Simulation summary

## SrAgAsO₄ [Cmcm]
N12 results
formation energy: -1.64 eV/atom

## fct iron platinum, +3% uniaxial strain along [100], other dimensions held
r2SCAN-L results
magnetic moment: 1.70 μB/atom
measured: unstrained FePt (P4/mmm): net moment 1.7 μB/atom

## ordered Cd₀.₂Hg₀.₂Zn₀.₆S [R3m]
PET-OMat-S+D3(BJ) (machine-learned potential) results
elastic constant C44: 22.16 GPa
Poisson's ratio (Hill average): 0.337
longitudinal speed of sound in a polycrystal: 4.407 km/s
transverse speed of sound in a polycrystal: 2.186 km/s
elastic Debye temperature: 261.6 K

## MnIrCoSi [F-43m], at 12 GPa
r2SCAN results
volume: 11.8 Å³/atom

## LuVN₂ (lutetium vanadium nitride) [P6₃/mmc]
PBEsol results
formation energy: -1.47 eV/atom

## ordered Ge₀.₂₅Si₀.₇₅ [I-42d], -1.5% uniaxial strain along [100]
LDA results
lowest optical phonon at the zone centre (negative if imaginary): 112.9 cm⁻¹

## HfZrGeP [R3m]
PBEsol results
bulk modulus: 131 GPa

## Zr₄N₃ (zirconium nitride) [Cmmm], on the lattice of Ti4N3
r2SCAN+D3(BJ) results
density of states within about 0.2 eV of the Fermi level: 0.356 states/eV per atom